Q: What does DFT-r2SCAN give for AuAg4 (Immm)?
A: The electronic density of states near the Fermi level (within about 0.2 eV) is 0.237 states/eV per atom.

Q: What does DFT-r2SCAN give for Nb2VMn3 (P4/mmm)?
A: The E_form is -0.01 eV/atom.

Q: What does HSE12 give for LiC2S2 (C2/m)?
A: The calculated bandgap is 1.94 eV.

When Ru (P63/mmc) is measured, the volume is 13.57 Å³/atom (diffraction).
Task: estimate the DFT-PBEsol result for Ru (ruthenium metal) (R-3m).
Answer: V/N 13.4 Å3/atom

Q: What does r2SCAN+D4 give for Ca3GaAsO3 (P6_3/mmc) (remark: doubtful)?
A: The mean clamped-ion dielectric constant is 5.556 and the long-wavelength refractive index n∞ averaged over polarisation directions is 2.357.

Task: estimate the rigid-ion Morse (force field) result for orthorhombic perovskite strontium zirconium oxide (Pnma) (+1% biaxial strain parallel to (001)).
Answer: total energy per atom referenced to zero strain 2.529 meV atom⁻¹ and average in-plane normal stress (+ tensile, − compressive) 2.869 GPa

Task: estimate the rSCAN result for Ge6SSeTe4 (P3m1) (-2% biaxial strain in the (0001) plane).
Answer: calculated Eg^dir 0.737 eV

Task: estimate the DFT-HSE06 result for HfAl2 (P6/mmm) (cell parameters taken from YAl2).
Answer: electronic density of states near the Fermi level (within about 0.2 eV) 0.348 states/eV per atom and avg. Fermi velocity vF 7.968 10⁵ m/s

Task: estimate the DFT-PBEsol result for ordered SrTe0.25Se0.75 (Pmmm).
Answer: ε(0) 12.1

Q: What does SevenNet-0 (machine-learned potential) give for LaScGa4 (P6/mmm)?
A: The lowest zone-centre optic mode frequency (negative when imaginary) is 21.62 cm-1.

Q: What does AM05 give for Li2CdSnTe2Se2 (Fmm2) (remark: doubtful: it includes the strain energy of another functional's geometry)?
A: The E_form is -0.62 eV/atom.

Task: estimate the DFT-PBEsol result for Zn2Hg2SeTe3 (P3m1) (-2.4% biaxial strain parallel to (10-10)).
Answer: total energy per atom referenced to zero strain 8.112 meV atom⁻¹ and average in-plane normal stress (+ tensile, − compressive) -1.859 GPa

Task: estimate the DFT-HSE06 result for VRh (Cmmm) (+1.5% biaxial strain in the (100) plane) (remark: without LO-TO splitting).
Answer: maximum zone-center phonon frequency (no LO-TO splitting) 364 cm-1

Q: What does DFT-r2SCAN give for V2Al3Zn3 (C222)?
A: The net magnetization is 0.38 μB per atom.

Q: What does DFT-HSE06 give for Li2TlPO4 (I-42m) (-0.5% uniaxial strain along [100])?
A: The V/N is 12.6 Å3/atom.

Task: estimate the DFT-r2SCAN result for CsKPdICl3 (Pm).
Answer: calculated bandgap 1.31 eV

Q: What does DFT-r2SCAN give for Ba3Zn2P4 (C2/m)?
A: The V/N is 25.9 Å3/atom.

Q: What does DFT-PBEsol give for Na3La2AcTe6 (C2/m) (remark: doubtful)?
A: The me* is 0.46 m₀.

Task: estimate the DFT-r2SCAN result for BaSr3CaO5 (Cm) (remark: doubtful).
Answer: me* 0.54 m₀

Q: What does DFT-HSE06 give for In2STe2 (I4_1md)?
A: The cell length a is 7.888 Å, the unit-cell parameter c is 13.26 Å, the calculated density is 4.160 g/cm³ and the average distance from each atom to its closest neighbor is 2.574 Å.

Task: estimate the SevenNet-0 (machine-learned potential) result for HfNiRhIn (F-43m) (on the lattice of HfRuRhIn).
Answer: lowest zone-centre optic mode frequency (negative when imaginary) 53.22 cm-1

Task: estimate the DFT-r2SCAN result for Ti2VIr2CuGa2 (P-4m2).
Answer: V/N 14.1 Å3/atom

Q: What does DFT-r2SCAN give for Sr2CdP2 (Cmc2_1)?
A: The lowest zone-centre optic mode frequency (negative when imaginary) is 73.34 cm-1.

Q: What does HISS give for AuCd-type MoPt ([010]–[001] shear strain: +3.6%)?
A: The lowest zone-centre optic mode frequency (negative when imaginary) is 101.5 cm-1.